First-principles data

At the MS2 level, beta-tridymite silica (No. 194) shows a mean atomic volume of 16.9 Å^3/atom. Measurements on it find a volume of 15.23 Å³/atom (diffraction).
According to GGA-PBEsol, Pb at the Cu position in Cu₃AsS₄ (No. 215) (sublattice concentration 1/12) has a density of electronic states g(E) within roughly 0.4 eV on either side of the Fermi level of 0.432 states/eV per atom.
According to r2SCAN meta-GGA, Ca2GdYLi4Pb4 (C2/m) has a magnetic moment of 0.59 μ_B/atom.
At the r2SCAN meta-GGA level, ordered Hf₀.₅Ti₀.₅Se₂ (No. 74) shows a ΔEf of -1.40 eV per atom.
According to GGA-PBEsol, a neutral missing As atom (site 4 of 4) in InGa₄NAs₄ (No. 8) (30-atom simulation cell, with respect to the elemental phases) has an energy of formation of 2.30 eV.
According to r2SCAN meta-GGA, Al at the Pt position in L12 Pt₃Sn (No. 221) (sublattice concentration 1/24) has an energy of substitution of -0.51 eV.
According to GGA-PBEsol, Fe substituting for Sc (site 3 of 3) in B-type Sc2O3 (C2/m) (1 in 12) has a net magnetic moment of the simulation cell (spin only) of 5 μ_B and a largest atomic spin magnetic moment of 3.781 μ_B.
At the GGA-PBEsol level, TaMn₅Al₄ (No. 123) shows a density of electronic states g(E) within roughly 0.4 eV on either side of the Fermi level of 0.876 states/eV per atom, an electron spin polarization in an energy window around EF of -65.14 % and a largest atomic spin magnetic moment of 2.024 μ_B.
According to r2SCAN meta-GGA, Ca₂Zn₃ (No. 127) has a density of electronic states g(E) within roughly 0.4 eV on either side of the Fermi level of 0.655 states/eV per atom.
According to AM05, ZrTi₂VN₄ (No. 22) has a density of electronic states g(E) within roughly 0.4 eV on either side of the Fermi level of 0.540 states/eV per atom and a largest atomic spin magnetic moment of 1.077 μ_B.
According to r2SCAN meta-GGA, YCuIn (No. 189) has a density of electronic states g(E) within roughly 0.4 eV on either side of the Fermi level of 0.472 states/eV per atom.
At the r²SCAN+SOC level, SrCaInN (110) (No. 63) (10.6 Å slab) shows an E_surf of 0.90 J m⁻².